LDA run on RbCl2(100) slab in I4/mmm, #139, 6.7 Å slab finished: electron affinity = 3.6 eV
PBEsol run on SrCu3O4 in Cmmm, neutral Cu interstitial, 32-atom cell, from the pure elements (remark: doubtful) finished: defect formation enthalpy ΔH_f = 1.0 eV
r2SCAN run on Ta6WC7 in C2/m, #12, neutral vacancy on the carbon sublattice (site 3 of 4), supercell of 56 atoms finished: average outward displacement of the defect's nearest neighbors = 0.030 Å, maximum host-atom displacement = 0.131 Å
HSE06 run on Rb2PdO2 in Immm, F substituting for O, 1 in 14 finished: computed widest gap in the density of states around E_F = 2.486 eV, computed E_gap (HOMO-LUMO) = 2.486 eV, net spin magnetization integrated over the cell = 1 μ_B, maximum site-projected spin moment = 0.658 μ_B
r2SCAN run on TaWMoSe6 in Cm, neutral Mo-on-Se antisite (site 3 of 6), 27-atom cell finished: near-Fermi-level density of states (DOS, window half-width ≈ 0.4 eV) = 0.291 states/eV per atom
PET-OMat-S (machine-learned potential) run on SnCr2Te4 in I41/amd, neutral Te vacancy, 28-atom cell, from the pure elements finished: defect formation enthalpy ΔH_f = 1.6 eV
HSE12s run on EuBi2O4Cl in P4/mmm, #123, neutral bismuth-on-europium antisite, supercell of 32 atoms finished: net spin magnetization integrated over the cell = 18 μ_B, maximum site-projected spin moment = 5.984 μ_B
HISS+SOC run on BaGaSnH(11-20) slab in P3m1, #156, 9.0 Å slab finished: computed electronic band gap = 0.8 eV
HSE06 run on In2AlN3(100) slab in I-4m2, #119, 10.1 Å slab finished: surface energy γ = 1.7 J m⁻²
SevenNet-l3i5 (machine-learned potential) run on NaSrBO3 in C2/m, #12 finished: mean atomic volume = 13 Å³/atom
r2SCAN run on MoNi2Si3 in R3m, #160 finished: cell parameter a = 3.744 Å, unit-cell parameter c = 20.20 Å
HSE06 run on BaBiO3 in R3, #146, neutral vacancy on the bismuth sublattice (site 1 of 2), supercell of 30 atoms (remark: doubtful: the moment doesn't fit the electron count, so bands are partly filled on this k-mesh) finished: computed widest gap in the density of states around E_F = 0.492 eV, computed E_gap (HOMO-LUMO) = 0.000 eV, net spin magnetization integrated over the cell = 1.5 μ_B, maximum site-projected spin moment = 0.609 μ_B
r2SCAN run on LaTa6Sn6 in P6/mmm, #191 finished: near-Fermi-level density of states (DOS, window half-width ≈ 0.4 eV) = 0.336 states/eV per atom
HSE06+D3 run on Y2CBr2 in R-3m, #166, nanosheet, 1 monolayer finished: cleavage energy = 0.2 J m⁻²
PBEsol run on Ag4CuIn in Cm, #8, neutral vacancy on the indium sublattice (13-fold site), vs. pure elements, 36 atoms/cell finished: defect formation enthalpy ΔH_f = 1.0 eV
BEEF-vdW run on Pt4NiAg(110) slab in P4/mmm, #123, 3.9 Å slab finished: E_vac − E_F = 5.6 eV
PBEsol run on BaAlP2O8 in P-3m1, #164 finished: stiffness matrix element C33 = 88.47 GPa, stiffness matrix element C44 = 37.19 GPa, VRH Poisson's ratio = 0.267
PBEsol run on YScRuAg in P4mm, #99 finished: compression modulus = 101 GPa
PBEsol+DMFT run on MnPt9Sn2 in P4/mmm, #123, neutral vacancy on the platinum sublattice (site 1 of 4), supercell of 24 atoms finished: max. long-lived d moment (PM state) = 4.115 μ_B, largest instantaneous d-shell magnetic moment = 4.197 μ_B
HSE06 run on Y3RhSi3 in P-1, #2, neutral vacancy on the silicon sublattice (next to 3 Rh, 1 Si and 5 Y), vs. pure elements, 28 atoms/cell (remark: doubtful: it includes the strain energy of another functional's geometry) finished: defect formation enthalpy ΔH_f = 2.7 eV
r2SCAN run on Au4Si(110) slab in I-42m, #121, 8.0 Å slab finished: ⟨d_NN⟩ = 2.429 Å, film thickness measured between the outermost atomic centers = 6.867 Å, minimum atomic pair distance r_min = 2.406 Å
PET-OMAD-S (machine-learned potential) run on ZrS(100) slab in P4/nmm, #129, 5.4 Å slab finished: surface energy γ = 1.3 J m⁻²
r2SCAN+rVV10 run on RbAlC2O6 in R-3, Ge substituting for Al, 1 in 4 finished: substitution energy = 6.4 eV
rVV10 run on CdI2-type SiS2 in P-3m1, #164, nanosheet, 3L finished: electron affinity = 5.3 eV
LDA run on GaAlBAs3 in Imm2, #44 (remark: doubtful: it includes the strain energy of another functional's geometry) finished: formation enthalpy = -0.1 eV atom⁻¹
r2SCAN+SOC run on NbRhPtZn in I-4m2, #119, neutral hydrogen interstitial, supercell of 32 atoms finished: near-Fermi-level density of states (DOS, window half-width ≈ 0.4 eV) = 0.474 states/eV per atom
vdW-DF3-opt2 run on Rh2CuGe in Fm-3m, Ir substituting for Rh, 1 in 16 finished: substitution energy = 0.6 eV
r2SCAN+D3(BJ) run on ordered Hf0.25Zr0.75S1.5Se0.5 in Cm, #8, bismuth substitutional on selenium (site 1 of 2), x_Bi = 12.5% finished: cell parameter a = 25.04 Å, cell length b = 3.668 Å, unit-cell parameter c = 6.400 Å, mean dopant-site bond length (CN = 3) = 3.034 Å, relative change in volume per atom = 1.174 %
HSE06+D3(BJ) run on Nb2Te in P4/nmm, #129, neutral hydrogen interstitial, supercell of 24 atoms finished: near-Fermi-level density of states (DOS, window half-width ≈ 0.4 eV) = 0.528 states/eV per atom
HSE06 run on tetragonal SrTiO3 in I4/mcm finished: mean atomic volume = 12 Å³/atom [experiment: volume = 11.84 Å³/atom (diffraction)]
LDA run on CdFe2O4 in I41/amd, #141, neutral fluorine interstitial, vs. pure elements, 28 atoms/cell (remark: doubtful: it includes the strain energy of another functional's geometry) finished: defect formation enthalpy ΔH_f = -1.6 eV
MACE-MPA-0 (machine-learned potential) run on ordered InP0.4As0.4Sb0.2 in Cm, #8, neutral vacancy on the indium sublattice (next to 2 As and 2 P), vs. pure elements, 30 atoms/cell finished: defect formation enthalpy ΔH_f = 2.3 eV